First-principles data

* ScF3 (space group Pm-3m): r²SCAN volume 16.5 Å³/atom; vs experimental value: volume 16.15 Å³/atom (300 K, diffraction)
* Cs4Te3Se3 (space group P1): GGA-PBEsol volume 38.4 Å³/atom
* gahnite (ZnAl2O4): GGA-PBEsol volume 9.5 Å³/atom; vs experimental value: volume 9.44 Å³/atom (diffraction)
* ScAgTe2 (space group P-3m1): r²SCAN volume 26.5 Å³/atom
* V2Fe5 (space group I4/mmm): GGA-PBEsol volume 11.3 Å³/atom
* LaHCl2 (space group Cmcm): r²SCAN+D3(BJ) volume 22.7 Å³/atom
* ZrHf4Co (space group P4/mmm): SevenNet-0 (machine-learned potential) volume 20.3 Å³/atom
* RbNa4I5 (space group C2/m): HSE06 volume 37.6 Å³/atom
* GaAl4AsSb4 (space group Imm2): r²SCAN volume 28.0 Å³/atom
* ScIrO4 (space group P2_1/c): GGA-PBEsol volume 11.0 Å³/atom
* Ca2Cu8SbAs3 (space group Amm2): GGA-PBEsol volume 15.9 Å³/atom
* BaReF6 (space group R-3m): r²SCAN+rVV10 volume 14.6 Å³/atom
* NbPtS3Se (space group Pm): HSE06+D3(BJ) volume 18.0 Å³/atom
* Cs2K2CdAs2 (space group R-3m): r²SCAN volume 43.8 Å³/atom
* MnRu3Ga2 (space group P2/m): r²SCAN volume 13.4 Å³/atom
* SiGe (space group Pnnm): GGA-PBEsol volume 21.4 Å³/atom
* La4Zn3Ga (space group R-3m): r²SCAN volume 26.5 Å³/atom
* Y2Sc2BiTe3 (space group Cmmm): r²SCAN volume 28.1 Å³/atom
* Rb2GeClI2Br (space group Immm): vdW-DF2 volume 40.9 Å³/atom
* ZnGaAsS (space group R3m): r²SCAN volume 21.3 Å³/atom
* SrB2PbS6 (space group P-1): SevenNet-l3i5+D3(BJ) (machine-learned potential) volume 23.0 Å³/atom
* AlGa5Si6P6 (space group Cm): GGA-PBEsol volume 20.1 Å³/atom
* ZrTi3Te8 (space group R-3m): r²SCAN+D3(BJ) volume 29.0 Å³/atom
* Ta3NbSe8 (space group P-3m1): HSE06+D3(BJ) volume 20.2 Å³/atom